Simulation summary

C4F6 [R-3m], at 6 GPa by HSE06+D3 → dilatation ΔV/V -23.67 %
EuAgSeF [P4/nmm] by DFT (PBEsol) → heat of formation -2.00 eV/atom
Pd8SSe [P-4], [100] axis strained uniaxially by -0.8% by DFT (r2SCAN) → lattice parameter c 5.686 Å, mass per unit volume 10.40 g/cm³, mean nearest-neighbour (NN) spacing 2.405 Å, d_min(Se–first shell) 2.447 Å, maximum first-shell bond length around selenium 2.549 Å, average transverse strain 0.308 %
rhombohedral BiFeO3 by PBEsol+U → highest spin magnetic moment among all atomic sites 4.148 Bohr magnetons; vs measured: ordered moment = 3.7 μB (perovskite, for Fe, neutron diffraction)
Co4GeRu4Si3 [Pm] by DFT (r2SCAN) → mass per unit volume 9.104 g/cm³, mean nearest-neighbour (NN) spacing 2.393 Å, a 5.050 Å, b lattice parameter 4.001 Å, lattice parameter c 7.213 Å, lattice angle β of the conventional cell 94.36 deg
Ag2NaRbTe2 [P-3m1] by DFT (LDA) → calculated min. direct gap 0.298 eV
cubic KCdF3 [Pm-3m] by TPSS → V/N 17.6 Å³ per atom; vs measured: KCdF3 (Pnma): volume = 16.13 Å³/atom (diffraction)
cubic CuF6Zr [Fm-3m] by rev-vdW-DF2 → heat of formation -2.95 eV/atom
HfLaO6P [P312] by DFT (LDA) → calculated min. direct gap 3.220 eV
MgCdY6Al4 [P4/mmm] by DFT (LDA) → density of states within about 0.4 eV of the Fermi energy 0.599 states/eV per atom
S4Se4TiZr3 [P3m1] by HSE06+D3(BJ) → calculated min. direct gap 1.336 eV
Cu3O12W4Y [Im-3], lattice parameters set to YCr4Cu3O12 values by hybrid DFT (HSE06) → density of states within about 0.4 eV of the Fermi energy 0.269 states/eV per atom
Co7Zr [Fm-3m] by r2SCAN+SOC → magnetic moment 1.32 μB/atom
AlPtTa6 [Pm-3] by r2SCAN+SOC → density of states within about 0.2 eV of the Fermi energy 0.936 states/eV per atom
Ba4Zr3S10 [I4/mmm] by DFT (r2SCAN) → V/N 26.5 Å³ per atom
AlFe7N2 [P4/mmm] by SCAN → calculated band-gap energy 0.00 eV
C6H4S4 [P21/c], at 6 GPa by r2SCAN+D3(BJ) (remark: without LO-TO splitting) → top zone-centre optical mode 3267 cm-1
Ga2La3Zn2 [C2/m] by hybrid DFT (HSE06) → calculated band-gap energy 0.00 eV
Mo3Al4 [I4/mmm] by DFT (LDA) → density of states within about 0.2 eV of the Fermi energy 0.694 states/eV per atom
F30O6W7 [R-3] by r2SCAN+rVV10 → mass per unit volume 5.662 g/cm³, mean nearest-neighbour (NN) spacing 1.849 Å, a 8.561 Å, lattice parameter c 27.07 Å, average distance from the W site to its 6 nearest neighbors 1.856 Å
C14H14I2N2OZn [P-1] by rVV10 → V/N 12.3 Å³ per atom
W3Co4Ag [P3m1] by DFT (LDA) → magnetic moment 0.43 μB/atom
Ga3InP4 [P3m1], -1% equibiaxial strain in (10-10) by r2SCAN+rVV10 → hole effective mass (harmonic mean over directions) 0.314 m_0, strain energy 2.613 meV atom⁻¹, avg. in-plane stress (+ = tension) -1.859 GPa
TiIr2Ga [I4/mmm] by PET-OMat-S (machine-learned potential) → B0 226 GPa